crystal; symmetry; system; method; remark; result; expt.
BiNaTe2; I4_1/amd; -; HSE06@PBE; -; calculated bandgap 0.79 eV; -
FeB-type HfSi; -; -; GGA-PBE; -; electronic density of states near the Fermi level (within about 0.4 eV) 0.277 states/eV per atom; -
Fe2Al; Fd-3m; -; LDA (VWN); -; calculated bandgap 0.00 eV; -
Na2Cs2TeS; P2_1/m; superlattice period 2 + 2; GGA-PBE; -; "average ε∞ 4.131; static refractive index n(0) averaged over directions 2.032"; -
InY2N3; Immm; -; SevenNet-l3i5 (machine-learned potential); -; volume per atom 14.3 Å³/atom; -
ordered Mg0.5Cd0.5S; I-42d; -; GGA-PBEsol; -; volume per atom 23.6 Å³/atom; -
Pd4LaSrGe4; Pmmn; superlattice period 2 + 2; r²SCAN; -; "mass density 7.948 g/cm3; average nearest-neighbor distance 2.675 Å; unit cell dimension a 4.414 Å; lattice parameter b 10.14 Å; c 8.805 Å; mean La–neighbor distance (16 nearest neighbors) 3.361 Å"; -
ordered ZnTe0.5Se0.5; P3m1; -; r²SCAN; -; "mass density 5.465 g/cm3; average nearest-neighbor distance 2.505 Å; unit cell dimension a 4.160 Å; c 6.839 Å; mean Te–neighbor distance (4 nearest neighbors) 2.611 Å"; -
Zn2MgCdSe2S2; P3m1; superlattice period 2 + 2; PBE+D3(BJ); doubtful: it includes the strain energy of another functional's geometry; formation energy from the elements -0.85 eV atom⁻¹; -
WSSe; -; sheet, two layers, turned 180°, Se over S; HSE06@PBE; doubtful; EA 4.35 eV; -
CdSeO4; Cmcm; -; LDA; -; calculated bandgap 1.49 eV; -
CuPt-ordered GaP0.5As0.5; -; -; GGA-PBEsol; -; max. Γ phonon freq. (computed cell) 350.8 cm^-1; -
AlGa3P2SbAs; Pm; superlattice period 2 + 2; r²SCAN; -; "mean Sb–neighbor distance (4 nearest neighbors) 2.586 Å; mean As–neighbor distance (4 nearest neighbors) 2.455 Å"; -
K4Cl2IBr; P2/m; 1 + 1 superlattice; GGA-PBE; -; calculated bandgap 3.91 eV; -
BiSbTe3; -; sheet, two layers, turned 180°, Te over Te; PBE+D3(BJ); -; bilayer binding energy 0.236 J m-2; -
Cu2NiCo; P4mm; -; GGA-PBE; -; "electronic density of states near the Fermi level (within about 0.4 eV) 0.845 states/eV per atom; spin polarisation in the vicinity of the Fermi level -57.40 %; largest on-site spin moment 1.660 μB"; -
CuPtRuTi; Pmmm; -; optB86b-vdW; doubtful; electronic density of states near the Fermi level (within about 0.4 eV) 0.703 states/eV per atom; -
In2AlGaP2As2; Pm; 1 + 1 superlattice; MS2; -; electron effective mass 0.07 m_e; -
chalcopyrite SnZnAs2; I-42d; -; r²SCAN; -; "mass density 5.480 g/cm3; average nearest-neighbor distance 2.505 Å; unit cell dimension a 5.864 Å; c 11.77 Å; mean As–neighbor distance (4 nearest neighbors) 2.545 Å"; density 5.53 g/cm³ (chalcopyrite, pycnometric), a = 5.851, c = 11.703 Å (experimental value quoted from earlier work)
BiSnSbTe4; -; freestanding sheet, bilayer, 180° twist, Te above subsurface Te; rev-vdW-DF2; -; valence band maximum below the vacuum level 5.01 eV; -
Si3GeSn2; I-4m2; -; GGA-PBEsol; -; calculated bandgap 0.19 eV; -
InGaAl4P2As4; Pmm2; 1 + 1 superlattice; GW (G0W0 from PBE); doubtful: differences from other cells or methods may come from unequal k-meshes, smearings or other settings; calculated bandgap 2.01 eV; -
RbLaHfZrO6; Amm2; 2 + 2 superlattice; GGA-PBE; -; mean Hf–neighbor distance (6 nearest neighbors) 2.092 Å; -
cubic SnBaO3; Pm-3m; -; GGA-PBE; -; volume per atom 14.5 Å³/atom; volume 13.87 Å³/atom (diffraction)